1. HfRh4Zn2Si (space group P4/mmm), As atom occupying a Si lattice site (As_Si), on 1 of 4 sublattice sites: MACE-MPA-0 (machine-learned potential) substitution energy 1.29 eV
2. antiperovskite Sr3NSb (space group Pm-3m): PET-MAD-S 1.6 (machine-learned potential) polycrystalline longitudinal sound velocity 4.617 km/s, shear sound speed (polycrystalline) 2.828 km/s, elastic Debye temperature θD 307.0 K
3. FrCdI3 (space group C2/m), (001)-oriented surface, film 12.2 angstroms in thickness: HISS+SOC ionisation energy 6.60 eV
4. Sr2OTe (space group Cmcm): r²SCAN+D3(BJ)-ATM mean atomic volume 28.1 A^3/atom
5. huanzalaite (magnesium tungsten oxide), Sr atom occupying a W lattice site (Sr_W), on 1 of 8 sublattice sites: PBEsol (remark: doubtful) theoretical widest DOS gap near the Fermi level EF 2.173 eV [measured: MgWO4 (P2/c): optical gap = 4.17 eV (at an unstated temperature, by ultraviolet–visible spectroscopy, on a sample made by solid-state reaction)]
6. IrAsTe (space group Pca21): MACE-MPA-0 (machine-learned potential) mean atomic volume 20.3 A^3/atom
7. La4YSe5 (space group I4/m), (001)-oriented surface, film 9.0 angstroms in thickness: r2SCAN average nearest-neighbour interatomic distance 2.907 Å, distance between the top and bottom atomic planes of the slab 6.424 Å, shortest interatomic distance 2.724 Å
8. Ti2Ni (space group Fd-3m), La atom occupying a Ti lattice site (La_Ti) (14-fold site), on 1 of 16 sublattice sites: N12 DOS within ~0.4 eV of EF 1.581 states/eV per atom
9. Sc4C3 (space group I-43d), Sb atom occupying a C lattice site (Sb_C), on 1 of 12 sublattice sites: r²SCAN+D3(BJ)-ATM substitution energy 2.60 eV
10. Ba2Au3Cu (space group Fmmm), neutral Cu on the Au site (Cu_Au) (site 1 of 2), 36-atom cell, chemical potentials of the pure elements: BEEF-vdW (remark: doubtful: it includes the strain energy of another functional's geometry) E_f 0.86 eV
11. Mg2AgInSe4 (space group I-42m): TPSSh mean atomic volume 27.5 A^3/atom
12. Sr2PtPd3Ga4 (space group P-4m2): r2SCAN unit-cell edge length a 4.434 Å, lattice parameter c 10.12 Å
13. Ta2O5 (tantalum(V) oxide) (space group Pmmn), Si atom occupying an O lattice site (Si_O) (site 1 of 3), 5% Si doping: LDA theoretical widest DOS gap near the Fermi level EF 1.249 eV, theoretical energy gap between occupied and unoccupied states 0.291 eV [measured: undoped Ta2O5 (orthorhombic): band gap = 4.1 eV]
14. Ca4GeS5, thin (100)-oriented layer, ca. 9 Å thick, in the ordered crystal's own setting: HSE06 theoretical band gap 3.06 eV
15. NaAlP2Se6, As atom occupying a P lattice site (As_P) in a sheet, 7.14% As doping: PBEsol ionisation energy 6.14 eV
16. hexagonal PtSn, Au atom occupying a Sn lattice site (Au_Sn), on 1 of 16 sublattice sites: AM05 DOS within ~0.4 eV of EF 0.362 states/eV per atom